DFT results

orthorhombic Li$_2$O$_{13}$Si$_6$ in Ccc2 by r2SCAN+rVV10 -> volume 12 Å³ per atom
tetragonal Bi$_2$BrInO$_4$ in P4/mmm by DFT (r2SCAN) -> volume 17 Å³ per atom
orthorhombic F$_6$Pb$_2$Ra in Immm, NM calculation by hybrid DFT (HSE06) -> volume 19 Å³ per atom
tetragonal Co$_2$InSc$_2$ in P4/mbm by DFT (r2SCAN) -> volume 17 Å³ per atom
rhombohedral Br$_3$GeNa in R3c by DFT-PBEsol -> volume 30 Å³ per atom
tetragonal ordered CdSn$_{0.5}$Si$_{0.5}$As$_2$ in I-4 by r2SCAN+rVV10 -> volume 26 Å³ per atom
monoclinic Cl$_2$NbS$_2$ in Cc by r2SCAN+rVV10 -> volume 23 Å³ per atom [experiment: Cl2NbS2 (C2/m): volume = 21.75 Å³/atom (diffraction)]
orthorhombic AgNaSe$_4$W in I222 by rev-vdW-DF2 -> volume 28 Å³ per atom
BaNb2O5 in I41/amd by DFT-PBEsol -> volume 13 Å³ per atom
cubic GaMgPd$_2$ in Fm-3m by DFT (r2SCAN) -> volume 15 Å³ per atom
alpha-MgNa$_2$Pb by DFT-PBEsol -> volume 28 Å³ per atom [experiment: volume = 28.75 Å³/atom (293 K, diffraction)]
KSnF3 in Pmmn by r2SCAN+rVV10 -> volume 19 Å³ per atom [experiment: KSnF3 (P-1): volume = 19.00 Å³/atom (293 K, diffraction)]